DFT results

[PBEsol] Ca2BeSbBi [Cmc2_1]: elastic-constant Debye temperature TD = 245.6 K
[TM] CaPd2Ga3 [P6/mmm]: formation energy = -0.7 eV/atom
[OFR2] W [Im-3m], +1.5% uniaxial deformation along [110]: mean atomic volume = 16 A^3/atom [measured: unstrained W (Im-3m): volume = 15.85 Å³/atom (diffraction)]
[PBEsol] ZnSiN2 [R-3m]: effective mass of electrons = 0.43 mₑ
[r2SCAN+D3(BJ)] TaWMo2S8 [P3m1], (0001) in-plane biaxial strain of +1%: DOS within ~0.4 eV of EF = 0.178 states/eV per atom, strain energy = 3.191 meV per atom, mean biaxial stress (tension positive) = 2.825 GPa
[PBEsol] chalcopyrite CdGeAs2, at a pressure of 2 GPa (remark: without LO-TO splitting): highest optical phonon frequency at Γ = 271 cm-1 [measured: CdGeAs2 (I-42d): highest zone-centre phonon = 274 cm⁻¹ (at room temperature, by Raman scattering, on a slice of an ingot)]
[PET-OMat-S (machine-learned potential)] Nb2PtPd [I4/mmm]: bulk modulus = 203 GPa
[r²SCAN] Rb2ScInBr6 [R-3]: total (electronic + ionic) dielectric constant = 13
[PET-OMAD-S (machine-learned potential)] SrCa3Cu [Pm-3m]: bulk modulus = 22 GPa
[r²SCAN] MgZn4SSe4 [R3m]: mean atomic volume = 23 A^3/atom
[r²SCAN] lautite (CuAsS): mean atomic volume = 19 A^3/atom [measured: volume = 19.37 Å³/atom (diffraction)]
[r2SCAN+SOC] Hf3Zr3As3P2N [Cm]: DOS within ~0.4 eV of EF = 0.167 states/eV per atom, ΔE_mix vs. R3m HfZrAsP and R3m HfZrAsN = 44.42 meV per atom
[AFQMC] LiAlSe2 [P-4m2]: E_coh = 3.720 eV/atom
[HISS] SrPb2SiCl2 [C2/m]: mean atomic volume = 32 A^3/atom
[DD-RSH-CAM] AgAlSnTe4 [I-4]: calculated minimum direct band gap = 1.661 eV
[evGW0@PBEsol] tetragonal KN3, ε = -3% along [100], all other strain components zero: calculated bandgap energy = 7.4 eV
[LDA] PdSiSO2 [Pmma], at a pressure of 4 GPa: DOS within ~0.2 eV of EF = 0.097 states/eV per atom
[r2SCAN+SOC] alpha-NaFeO2 [R-3m] (remark: not the ground state): maximum atom-resolved spin moment = 4.122 μB, largest orbital moment magnitude on any atom = 0.014 μB [measured: NaFeO2 (β, Pna21): ordered moment = 4.2 μB (for Fe, 290 K)]
[rVV10] Sn3SeS5 [P3m1] (remark: without LO-TO splitting): highest optical phonon frequency at Γ = 323 cm-1
[PBEsol] LaRh2In2B [P4/mmm] (remark: without LO-TO splitting): highest optical phonon frequency at Γ = 455 cm-1
[HSE06] Cd4STe3 [Cm]: mean atomic volume = 33 A^3/atom
[PBEsol] BaZn2Pb3S6 [C2/m]: effective mass of electrons = 0.21 mₑ
[PBEsol] TaMo5 [Cmmm]: cell length a = 4.459 angstrom, cell parameter along the b axis = 9.471 angstrom, cell parameter along the c axis = 4.450 angstrom, volumetric mass density = 11.68 g/cc, average nearest-neighbor distance ⟨dNN⟩ = 2.719 angstrom
[SCAN] Sr2Cr2OTe2F2 [I4/mmm], at a pressure of 12 GPa: DOS within ~0.2 eV of EF = 0.179 states/eV per atom, spin polarization near EF = 89.71 %, maximum atom-resolved spin moment = 3.707 μB